Computed values

orthorhombic URe₂, +2% biaxial strain in the (001) plane / MACE-MPA-0 (machine-learned potential) / atomic volume 18 Å³/atom; vs experiment: unstrained URe2 (Cmcm): volume = 18.12 Å³/atom (diffraction)
B2 CoGa (#221), at 15 GPa / WC / atomic volume 11 Å³/atom; vs experiment: CoGa (Pm-3m) at ambient pressure: volume = 11.92 Å³/atom (diffraction)
Cd₄S₃Te (#6) / PET-OMat-S (machine-learned potential) / formation energy -0.6 eV/atom
CrTi2NbN4 (R3m) / PBEsol / magnetization M 0.2 μB/atom